β-MgMoO4 by RPBE => lattice parameter along the a axis 10.534 angstrom, lattice constant b 9.569 angstrom, lattice parameter c 7.164 angstrom, β 105.91 deg
spinel ZnFe2O4 [Fd-3m] by PBE+U (remark: without LO-TO splitting) => maximum zone-center phonon frequency (no LO-TO splitting) 612 cm^-1 [measured: highest zone-centre phonon 647 cm⁻¹ (spinel, 300 K, Raman spectroscopy)]
HI3O9Sr [No. 14], based on the r2SCAN crystal structure by G₀W₀@HSE06 => theoretical E_gap 5.76 eV
vacancy-ordered double perovskite Br6Cs2Sn [No. 225] by optB88-vdW => theoretical min. direct gap 0.99 eV
helvine (Be3Mn4O12SSi3) by PBEsol, Reuss's bound at 300 K, on the crystal relaxed again in that => bulk modulus 114 GPa [measured: bulk modulus 111 GPa (helvite, single crystal, single-crystal compression)]
1T-Se2Zr by PBE => heat of formation -1.36 eV/atom
Fe2LuO4 [No. 166] by optB86b-vdW => spin magnetic moment μ_S on the iron atom 3.34 μB
pyrite-type RhSe2 [Pa-3] by r2SCANh => volume per atom 18.4 Å³/atom [measured: volume 17.84 Å³/atom (diffraction)]
H3KO6Se2 [No. 60] by vdW-DF-cx => volume per atom 13.1 Å³/atom
LaIr3 [R-3m] by optB86b-vdW => lattice parameter along the a axis 5.378 angstrom, lattice parameter c 26.551 angstrom [measured: a = 5.32, c = 26.34 Å (rhombohedral PuNi3 type, hexagonal setting, diffraction)]
tetragonal O4PTb by optB86b-vdW => C33 362 GPa, C44 71.7 GPa, C66 15.2 GPa
BrNaO3 [No. 198] by revPBE => C33 31.1 GPa, C44 11.4 GPa, C66 11.4 GPa [measured: C44 15 GPa (cubic, single crystal, 298 K)]
B1 ClLi by revPBE+D3 => bulk modulus 38 GPa [measured: bulk modulus 29.8 GPa (rocksalt, 293 K)]
Ta3N5 [Cmcm] by rev-vdW-DF2 => heat of formation -1.18 eV/atom [measured: formation enthalpy -849.8 kJ/mol (powder, high-temperature oxide melt drop solution calorimetry)]
Cl4CuRb2 [No. 64] by HSEsol => bulk modulus 18 GPa
Mo2S3 [No. 11] by MACE-MPA-0 (a learned potential that was trained on PBE), at its own relaxed structure and not DFT's => volume per atom 16.7 Å³/atom [measured: volume 16.48 Å³/atom (diffraction)]
SSiZr [No. 129] by vdW-DF3-opt2 => longitudinal acoustic velocity (v_L) 7.27 km/s, v_T 4.38 km/s, Debye temperature (Θ_D) 559 K
AlSb [F-43m] by r2SCAN => static dielectric constant ε_0 11.5 [measured: static permittivity 11 (zincblende)]
LaCuOS [P4/nmm] by SCAN => lattice parameter along the a axis 3.966 angstrom, lattice parameter c 8.517 angstrom [measured: a = 3.999, c = 8.522 Å (polycrystal, X-ray diffraction)]
Na3Sn2ClF6 [R-3c] by HSE06+D3 => theoretical E_gap 4.12 eV [measured: optical gap 3.88 eV (UV-vis-NIR diffuse reflectance edge)]
stolzite (O4PbW) by r2SCAN => G_iso 26.5 GPa, effective isotropic Young modulus Y 71.2 GPa, Poisson's ratio of a randomly oriented polycrystal 0.344, C11 115 GPa, C12 71.6 GPa, C13 54.4 GPa
CsS2Sb [No. 14] by B3LYP (remark: it relaxed far from the starting structure) => volume per atom 41.4 Å³/atom [measured: volume 32.64 Å³/atom (diffraction)]
CsLiO4S [No. 62] by MS2 => lattice parameter along the a axis 8.731 angstrom, lattice constant b 5.446 angstrom, lattice parameter c 9.549 angstrom [measured: a = 8.82, b = 5.456, c = 9.456 Å (diffraction, on the paper's own axes)]
B2 AgMg by LDA => G_iso 34.0 GPa, effective isotropic Young modulus Y 89.6 GPa, Poisson's ratio of a randomly oriented polycrystal 0.319, C11 101 GPa, C12 73.3 GPa, C13 73.3 GPa [measured: C11 83.8 GPa (beta', single crystal, 300 K), C12 59.3 GPa (beta', single crystal, 77 K)]